First-principles data

| Formula | Space group | Case | Theory | Remark | Theoretical Eg^dir [eV] | measured |
|---|---|---|---|---|---|---|
| cubic perovskite cesium lead triiodide | - | - | LDA (VWN) | - | 1.314 | - |
| delta-HAlO2 | Pmn21 | - | WC | - | 5.870 | - |
| tetragonal GeSi3 | P-4m2 | under biaxial strain of -1.5% in the (100) plane | GFN1-xTB (tight binding) | doubtful: the gap is so narrow that the bands may be crossed or inverted | 0.207 | - |
| GaAl2N3 | Immm | - | r2SCAN | - | 3.552 | GaAl2N3 (alloy, P63mc): band gap 4.87 eV (film, optical transmittance and reflectance) |
| monoclinic Li4Cl3Br | C2/m | +3% biaxial strain in (001), no Poisson relaxation | PBEsol | - | 5.247 | - |
| cubic perovskite lead hafnate | - | - | B3LYP | - | 3.996 | PbHfO3 (perovskite, Pbam): band gap 3.4 eV (optical measurement) |
| trigonal GaAl5P6 | P3m1 | - | HSE06@PBE | - | 2.782 | - |
| tetragonal Mg2CdZnO4 | P4mm | uniaxial strain ε = +1.6% along [110] | PBE0@PBE | - | 4.337 | - |
| rhombohedral Ge3Sn3N8 | R-3m | - | PBE | - | 0.573 | - |
| cubic GeZrO3 | Pm-3m | - | PBE0 | - | 3.526 | - |
| monoclinic InAlGa2S6 | Cm | uniaxial strain ε = -1.5% along [010] | PBEsol+D3(BJ) | - | 1.491 | - |
| germanium monosulfide | - | sheet | HSE06 | - | 3.531 | - |
| monoclinic ZrPtS4 | P2/m | under biaxial strain of -3% in the (100) plane | PBE0@PBE | - | 2.122 | - |
| tetragonal Ba4PbO5 | I4/mmm | - | WC | - | 1.123 | - |
| ordered inverse spinel magnesium orthotitanate | - | under biaxial strain of -1.5% in the (001) plane | PBE | - | 3.604 | - |
| trigonal Rb2Li2TeSe3 | P3m1 | at 0.5 gigapascals | HSE06@PBE | - | 1.446 | - |
| trigonal CsRbPb2Sn2O7 | P3 | - | HSE06@PBE | - | 4.056 | - |
| orthorhombic Ga3Al3P4As2 | Pmm2 | uniaxial strain ε = +2% along [010] | HSE06@PBE | - | 1.979 | - |
| Sr2PdO3 | Immm | -1% uniaxial strain along [001] | WC | - | 0.429 | - |
| rhombohedral HgZnTe2 | R3m | - | PBEsol | doubtful: the gap is so narrow that the bands may be crossed or inverted | 0.042 | - |
| alpha-cesium chloride | - | under biaxial strain of +1.5% in the (111) plane | revPBE | - | 5.488 | unstrained CsCl (Pm-3m): band gap 8.1 eV |
| monoclinic BST50 | Cm | under biaxial strain of +4.5% in the (001) plane | PBEsol | - | 2.929 | BaSrTi2O6 (alloy, Pm-3m): smallest direct gap 3.96 eV (film, optical transmittance) |
| orthorhombic ZnHf2O5 | Cmcm | - | HSE06@PBE | - | 5.834 | - |
| Bi2Sb4Se6Te3 | - | sheet | PBE+D3(BJ) | - | 1.030 | - |
| trigonal Ga8Se7S | P3m1 | at 0.5 gigapascals | PBE0@PBE | - | 2.144 | - |
| wurtzite InP | P63mc | -1% uniaxial strain along [0001] | GW (G₀W₀@PBE) | - | 1.218 | InP (P63mc): band gap 1.42 eV (nanostructure, 300 K, photoluminescence) |
| HfTiS2Se2 | - | sheet, +0.8% biaxial strain in its plane | r2SCAN | - | 0.473 | - |
| orthorhombic manganese silicon nitride | Pna21 | - | LDA | - | 1.579 | - |
| In2YAlN4 | P3m1 | - | HSEsol | - | 1.611 | - |
| wurtzite AlSb | P63mc | +0.75% biaxial strain in the (0001) plane | GW (G₀W₀@LDA) | - | 1.247 | unstrained AlSb (F-43m): smallest direct gap 2.22 eV |
| monoclinic SnGe3O8 | C2/m | - | WC | - | 1.525 | - |
| monoclinic zinc metastannate | C2/m | - | HSE06@PBE | - | 2.777 | ZnSnO3 (R-3): optical gap 3.7 eV (at an unstated temperature, by optical absorption) |